| crystal | space group | system | theory | remark | E_vac − E_CBM [eV] | measured |
|---|---|---|---|---|---|---|
| Sn2CGe | P3m1 | (11-20) surface, 7.9 Å film | LDA | - | 4.29 | - |
| ZnHg₂Te₃ | Imm2 | (010) facet, 6.9 Å thick layer | PBEsol | - | 4.04 | - |
| Al3GaSe2S2 | - | sheet | HSE06@PBE | doubtful | 3.51 | - |
| TiZr₃Se₈ | - | 2D sheet | HSE06 | - | 5.17 | - |
| R-Nb₂O₅ | - | (100) facet, 12.9 Å thick layer | LDA | - | 4.72 | Nb2O5 (phase not stated): electron affinity = 4.25 eV (from conduction band minimum versus vacuum) |
| BiSnSbTe₄ | - | neutral Bi-on-Sb antisite defect (BiSb) in a sheet, 28-atom supercell | r²SCAN | doubtful | 4.23 | - |
| IrTaTe₄ | - | Nb incorporated on the Ta sublattice (NbTa) in a sheet, x_Nb = 16.7% | r²SCAN | - | 4.55 | - |
| wurtzite AlN | - | (10-10) facet, 13.5 Å thick layer | PBEsol+D3(BJ) | - | 2.91 | AlN (P63mc): electron affinity = 1.9 eV |
| HfGeO₄ | Cmmm | (100) facet, 6.6 Å thick layer | r²SCAN | - | 6.07 | - |
| SnSiO₄ | I4₁/amd | (110) facet, 7.0 Å thick layer | PBE | - | 6.18 | - |
| ZrHfO₄ | P2₁/m | (010) facet, 5.4 Å thick layer | PBE | - | 2.81 | - |
| ZnCdMgTe₃ | P6₃mc | (10-10) facet, 7.7 Å thick layer | LDA | - | 3.95 | - |
| HfO2 | - | (100) film, about 12 Å thick, with Se for the outermost O | WC | - | 5.08 | - |
| In2GaAlAs4 | Cm | (010) surface, 10.4 Å film | HSE06@PBE | - | 3.95 | - |
| GeSi₂N₄ | P2₁/m | (010) facet, 4.4 Å thick layer | PBE+D3 | - | 5.14 | - |
| BPS₄ | I-4 | (100) facet, 7.9 Å thick layer | PW91 | - | 3.61 | - |
| AlIn₄Sb₅ | Cm | (010) facet, 9.1 Å thick layer | r²SCAN | - | 3.79 | - |
| Bi₃SbTe₆ | Pm | 2D sheet, 2 layers thick | PBE+D3(BJ) | doubtful | 4.37 | - |
| Sb₄Se₃S₃ | P2/m | 2D sheet, 2 layers thick | PBE+D3(BJ) | - | 5.00 | - |
| AuK₃Ge₄ | Pmmn | (100) facet, 6.6 Å thick layer | r²SCAN | - | 1.81 | - |
| CsCl-type RbCl | - | (110) facet, 11.0 Å thick layer | PBE+D3(BJ) | - | 1.16 | RbCl (Fm-3m): electron affinity = 0.5 eV (film, photoelectric yield with synchrotron radiation) |
| wurtzite BN | - | (11-20) facet, 3.8 Å thick layer | HSE06@PBE | - | 3.51 | BN (cubic, F-43m): electron affinity = -0.3 eV |
| Mo₂S₃Se | Cm | 2D sheet, 2 layers thick | LDA | doubtful | 4.94 | - |
| GaKF₄ | I-4m2 | (100) facet, 7.4 Å thick layer | LAK | - | 3.27 | - |
| AlPO₄ | P2₁ | (001) facet, 4.5 Å thick layer | HSE06 | - | 2.23 | - |
| Bi₂Sb₂Se₂STe₃ | - | 2D sheet | PBE | doubtful | 4.66 | - |
| rock-salt NaH | - | (001) facet, 21.5 Å thick layer | WC | - | 0.87 | - |
| SnZrS₄ | Imma | (110) facet, 10.2 Å thick layer | LDA | - | 5.25 | - |
| Ge₂N₂O | Cmc2₁ | (010) facet, 11.6 Å thick layer | HSE06@PBE | - | 4.32 | - |
| InS | R3m | sheet, 2 layers | PBE+D3(BJ) | - | 4.73 | - |
| SnSeS | - | (110) film, about 8 Å thick ({100} on the underlying cubic axes), with O for the outermost S | PBEsol | - | 5.23 | - |
| CuLaOS | P4/nmm | (100) facet, 5.9 Å thick layer | PBEsol | - | 2.76 | - |